Simulation summary

Calculations on TiTaW2 (Imm2) with EAM (force field) yield a K_0 of 207 GPa. With rigid-ion Morse (force field), we obtain for Ba2ZrSnO6 (Fm-3m) a K_0 of 166 GPa. With DFT-PBEsol, we obtain for Hf4CuZn (P4/mmm) a K_0 of 125 GPa. Calculations on Sc6O5 (C2/m) with SevenNet-l3i5 (machine-learned potential) yield a K_0 of 152 GPa. With DFT-PBEsol, we obtain for Pd5Te (C2/m) a K_0 of 178 GPa. With PET-MAD-S 1.6 (machine-learned potential), we obtain for CaAu3Sn3 (P2_1/m) a K_0 of 50 GPa. Calculations on hafnium monosilicide (HfSi) (C2/c) with DFT-r2SCAN yield a K_0 of 161 GPa. With SevenNet-0 (machine-learned potential), we obtain for PtPdNi2 (R3m) a K_0 of 207 GPa. Calculations on Ti4VAl (Amm2) with DFT-r2SCAN yield a K_0 of 126 GPa. Calculations on Ti10Zn8AlGa (I4/mmm) with PET-OMat-S (machine-learned potential) yield a K_0 of 104 GPa. Calculations on Ca3SnSe4 (Pm-3m) with vdW-DF3-opt2 yield a K_0 of 53 GPa. Calculations on Zr2TiPt9 (P-3m1) with EAM (force field) yield a K_0 of 159 GPa. Calculations on Mn3Ge (R-3m) with DFT-r2SCAN yield a K_0 of 119 GPa. As measured, Mn3Ge (hexagonal kagome, antiferromagnetic, P63/mmc) has a bulk modulus of 65.9 GPa (single crystal, 300 K, resonant ultrasound spectroscopy). Calculations on Ca3Ag3As2P (P-62m) with DFT (LDA) yield a K_0 of 80 GPa. Calculations on TiRu4Ge3 (I4/mmm) with DFT-PBEsol yield a K_0 of 242 GPa. Calculations on MoWFe4Pt6 (I4/mmm) with EAM (force field) yield a K_0 of 205 GPa.